C2N2S3 (Pnma): theory against experiment

Volume
- lab: 19.37 Å³/atom (diffraction)
- lab: 20.20 Å³/atom (diffraction)
- calculated, r2SCAN+rVV10: 18.53 Å³/atom
- calculated, r2SCAN+D4: 19 Å³/atom
- calculated, optPBE-vdW: 19.99 Å³/atom
- calculated, HSE06+D3: 20.46 Å³/atom
- calculated, r2SCAN+D3(BJ): 18.81 Å³/atom
- calculated, HSE06+D3(BJ): 18.93 Å³/atom
- calculated, rVV10: 18.74 Å³/atom